compound & symmetry & case & functional & mean atomic volume [Å³/atom] & experiment \\
\hline
KNa$_{2}$Sc$_{3}$Se$_{6}$ & Cm & - & PET-OMat-S (machine-learned potential) & 24.9 & - \\
PdNi$_{2}$Ga & P4/mmm & +1.6% biaxial strain in the (110) plane & MS-PBEl & 12.5 & - \\
zincblende aluminum antimonide & - & -1% uniaxial strain along [111] & PET-OMat-S (machine-learned potential) & 30.0 & unstrained AlSb (F-43m): volume 28.86 Å³/atom (diffraction) \\
Mg$_{5}$SSe$_{4}$ & I4/mmm & - & BLYP & 21.4 & - \\